Calculated properties

BaN₃Cl (P2₁/m)
functional: HSE06
lattice constant a: 5.605 Å
lattice constant b: 4.531 Å
lattice constant c: 7.913 Å
density: 3.619 g/cm³
mean distance to the nearest neighbour: 1.918 Å
β of the conventional cell: 101.3 °

Ba₃Sr (P4/mmm)
functional: r2SCAN
lattice constant a: 5.022 Å
lattice constant c: 9.945 Å
density: 3.307 g/cm³
mean distance to the nearest neighbour: 4.322 Å

β-cristobalite SiO₂ (I-42d), -1% axial strain in the [110] direction
functional: r2SCAN
lattice constant a: 4.934 Å
lattice constant c: 7.342 Å
density: 2.233 g/cm³
mean distance to the nearest neighbour: 1.613 Å
shortest distance from Si to its first shell of neighbours: 1.613 Å
longest distance from Si to its first shell of neighbours: 1.613 Å
lab value: unstrained SiO2 (amorphous, fused silica): density = 2.21 g/cm³ (298 K); unstrained SiO2 (β-cristobalite, I-42d): a = 5.07, c = 7.17 Å

1T-TaS2 (P-3m1), +1.2% uniaxial strain along [11-20]
functional: r2SCAN+D3(BJ)
lattice constant a: 3.366 Å
lattice constant c: 5.913 Å
density: 6.964 g/cm³
mean distance to the nearest neighbour: 2.463 Å
shortest distance from S to its first shell of neighbours: 2.463 Å
longest distance from S to its first shell of neighbours: 2.469 Å
lab value: unstrained TaS2 (1s, P-3m1): density = 7.1 g/cm³ (pycnometry); unstrained TaS2 (α, CdI2 type (C6), P-3m1): a = 3.346, c = 5.86 Å (X-ray diffraction)

MgHg₃ZnTe₅ (R3m), under an applied pressure of 3 GPa
functional: r2SCAN
lattice constant a: 4.465 Å
lattice constant c: 55.05 Å
density: 6.967 g/cm³
mean distance to the nearest neighbour: 2.721 Å
shortest distance from Zn to its first shell of neighbours: 2.618 Å
longest distance from Zn to its first shell of neighbours: 2.679 Å

rock-salt LaO
functional: r2SCAN
lattice constant a: 5.149 Å
density: 7.538 g/cm³
mean distance to the nearest neighbour: 2.574 Å
shortest distance from O to its first shell of neighbours: 2.574 Å
longest distance from O to its first shell of neighbours: 2.574 Å
lab value: a = 5.144 Å (rock salt, phase prepared at high pressure)

Ti3Sn (Pm-3m)
functional: r2SCAN
lattice constant a: 4.155 Å
density: 6.073 g/cm³
mean distance to the nearest neighbour: 2.938 Å
shortest distance from Sn to its first shell of neighbours: 2.938 Å
longest distance from Sn to its first shell of neighbours: 2.938 Å
lab value: Ti3Sn (P63/mmc): density = 6 g/cm³

CrB₄ (Immm)
functional: r2SCAN
lattice constant a: 2.849 Å
lattice constant b: 4.732 Å
lattice constant c: 5.461 Å
density: 4.297 g/cm³
mean distance to the nearest neighbour: 1.796 Å
lab value: a = 2.866, b = 4.744, c = 5.477 Å (diffraction, on the paper's own axes); CrB4 (orthorhombic, Pnnm): density = 4.25 g/cm³

Ca₂LaInO (P4/mmm)
functional: r2SCAN
lattice constant a: 4.888 Å
lattice constant c: 5.078 Å
density: 4.788 g/cm³
mean distance to the nearest neighbour: 2.666 Å
mean distance from In to its 12 nearest neighbours: 3.502 Å

α-Li₂O
functional: r2SCAN
lattice constant a: 4.573 Å
density: 2.075 g/cm³
mean distance to the nearest neighbour: 1.980 Å
mean distance from Li to its 4 nearest neighbours: 1.980 Å
lab value: a = 4.63 Å (cF12), density = 2010 kg/m³, or 2.01 g/cm³ (298 K, theoretical density)

Cs2NiF5 (P4/mmm), -1.2% uniaxial strain along [001]
functional: HSE06
lattice constant a: 6.476 Å
lattice constant c: 4.077 Å
density: 4.074 g/cm³
mean distance to the nearest neighbour: 2.161 Å
shortest distance from Cs to its first shell of neighbours: 3.103 Å
longest distance from Cs to its first shell of neighbours: 3.238 Å

ScInN₂ (Pmmn), -2% axial strain in the [001] direction
functional: r2SCAN
lattice constant a: 3.266 Å
lattice constant b: 4.632 Å
lattice constant c: 6.319 Å
density: 6.523 g/cm³
mean distance to the nearest neighbour: 2.248 Å
shortest distance from Sc to its first shell of neighbours: 2.214 Å

Al2AsSb (P-4m2), +1.2% biaxial strain in the (001) plane
functional: r2SCAN
lattice constant a: 4.242 Å
lattice constant c: 5.868 Å
density: 3.941 g/cm³
mean distance to the nearest neighbour: 2.548 Å
shortest distance from Sb to its first shell of neighbours: 2.645 Å
longest distance from Sb to its first shell of neighbours: 2.645 Å

TlAsF₄ (C2)
functional: r2SCAN
remark: doubtful: two programs disagree under PBEsol
lattice constant a: 7.918 Å
lattice constant b: 4.749 Å

Si2STeSe2 (Cm)
functional: r2SCAN+D3(BJ)
lattice constant a: 11.56 Å
lattice constant b: 5.859 Å
lattice constant c: 6.012 Å
density: 3.501 g/cm³
mean distance to the nearest neighbour: 2.251 Å
β of the conventional cell: 119.4 °

RbGeSbBr₆ (P312), -1% axial strain in the [0001] direction
functional: r2SCAN
lattice constant a: 7.257 Å
lattice constant c: 7.552 Å
density: 3.660 g/cm³
mean distance to the nearest neighbour: 2.889 Å
shortest distance from Ge to its first shell of neighbours: 2.820 Å
longest distance from Ge to its first shell of neighbours: 2.820 Å

CaAg₂In (Fm-3m), under an applied pressure of 6 GPa
functional: r2SCAN
lattice constant a: 6.819 Å
density: 7.763 g/cm³
mean distance to the nearest neighbour: 2.953 Å
shortest distance from Ag to its first shell of neighbours: 2.953 Å
longest distance from Ag to its first shell of neighbours: 2.953 Å
change in volume: -7.662 %

AgTlI₄ (I-4), under an applied pressure of 3 GPa
functional: r2SCAN
lattice constant a: 6.052 Å
lattice constant c: 11.74 Å
density: 6.333 g/cm³
mean distance to the nearest neighbour: 2.773 Å
mean distance from the Tl site to its 4 nearest neighbours: 2.797 Å

L12 TiCo₃ (Pm-3m)
functional: r2SCAN
remark: doubtful
lattice constant a: 3.586 Å
density: 8.089 g/cm³
mean distance to the nearest neighbour: 2.536 Å
shortest distance from Ti to its first shell of neighbours: 2.536 Å
longest distance from Ti to its first shell of neighbours: 2.536 Å
lab value: a = 3.612 Å (295 K)

Cd₃ZnSe₃Te (Pm)
functional: r2SCAN
lattice constant a: 7.078 Å
lattice constant b: 4.337 Å
lattice constant c: 7.493 Å
density: 5.539 g/cm³
mean distance to the nearest neighbour: 2.580 Å
β of the conventional cell: 90.32 °

Na₂GeMoN₄ (I-4), +1.6% axial strain in the [001] direction
functional: r2SCAN
lattice constant a: 5.204 Å
lattice constant c: 8.389 Å
density: 3.955 g/cm³
mean distance to the nearest neighbour: 2.001 Å
shortest distance from Ge to its first shell of neighbours: 1.845 Å
longest distance from Ge to its first shell of neighbours: 1.845 Å

RbCdClBr₂ (P2₁/m), (001) in-plane biaxial strain of -1.5%
functional: r2SCAN
lattice constant a: 8.542 Å
lattice constant b: 4.201 Å
lattice constant c: 9.095 Å
density: 4.062 g/cm³
mean distance to the nearest neighbour: 2.765 Å
shortest distance from Br to its first shell of neighbours: 2.780 Å

SrZn₂Ge₂ (C2/m)
functional: r2SCAN
lattice constant a: 6.243 Å
lattice constant b: 6.172 Å
lattice constant c: 6.053 Å
density: 5.971 g/cm³
mean distance to the nearest neighbour: 2.693 Å
β of the conventional cell: 119.9 °

Mg₃Y₃Zn₂Al (P-62m)
functional: r2SCAN
lattice constant a: 7.640 Å
lattice constant c: 4.110 Å
density: 3.976 g/cm³
mean distance to the nearest neighbour: 2.923 Å

Y₃Hg₂In (P4/mmm)
functional: r2SCAN
lattice constant a: 3.706 Å
lattice constant c: 11.28 Å
density: 8.389 g/cm³
mean distance to the nearest neighbour: 3.214 Å
mean distance from Hg to its 14 nearest neighbours: 3.425 Å

AgCuAl6 (P4/mmm)
functional: r2SCAN
lattice constant a: 5.608 Å
lattice constant c: 3.967 Å
density: 4.436 g/cm³
mean distance to the nearest neighbour: 2.755 Å

In₆NP₄As (P3m1), under an applied pressure of 2 GPa
functional: r2SCAN
lattice constant a: 4.060 Å
lattice constant c: 19.99 Å
density: 5.248 g/cm³
mean distance to the nearest neighbour: 2.448 Å
shortest distance from In to its first shell of neighbours: 2.163 Å
longest distance from In to its first shell of neighbours: 2.614 Å

BaSr2ZrAl2O9 (P-3m1), +1% biaxial strain in the (0001) plane
functional: r2SCAN
lattice constant a: 5.631 Å
lattice constant c: 6.807 Å
density: 5.346 g/cm³
mean distance to the nearest neighbour: 2.100 Å
shortest distance from Zr to its first shell of neighbours: 2.082 Å
longest distance from Zr to its first shell of neighbours: 2.082 Å

Ag2CO3 (P21/m), at 4 GPa
functional: r2SCAN
lattice constant a: 3.047 Å
lattice constant b: 9.558 Å
lattice constant c: 4.827 Å
density: 6.515 g/cm³
mean distance to the nearest neighbour: 1.600 Å
shortest distance from O to its first shell of neighbours: 1.284 Å
lab value: Ag2CO3 (P21/m): a = 4.852, b = 9.549, c = 3.254 Å (295 K, synchrotron X-ray powder diffraction, on the paper's own axes); Ag2CO3 (P21/m) at ambient pressure: density = 6.077 g/cm³ (given as specific gravity)

Ca2PtO4 (Pbam)
functional: HSE06
lattice constant a: 5.719 Å
lattice constant b: 9.544 Å
lattice constant c: 3.205 Å
density: 6.441 g/cm³
mean distance to the nearest neighbour: 2.108 Å

body-centered tetragonal In, +1.6% axial strain in the [110] direction
functional: r2SCAN
lattice constant a: 3.229 Å
lattice constant c: 5.066 Å
density: 7.219 g/cm³
mean distance to the nearest neighbour: 3.229 Å
shortest distance from In to its first shell of neighbours: 3.229 Å
longest distance from In to its first shell of neighbours: 3.425 Å
lab value: unstrained In (A6, I4/mmm): a = 3.25, c = 4.95 Å (body-centred tetragonal cell); unstrained In (I4/mmm): density = 7.289 g/cm³ (293 K)

Pd2In3 (P-3m1), -2.4% uniaxial strain along [0001]
functional: r2SCAN
remark: doubtful: the k-mesh, or the interpolation on it, may be too coarse
lattice constant a: 4.590 Å
lattice constant c: 5.440 Å
shortest distance from In to its first shell of neighbours: 2.702 Å
lab value: unstrained Pd2In3 (D5_13, P-3m1): a = 4.535, c = 5.512 Å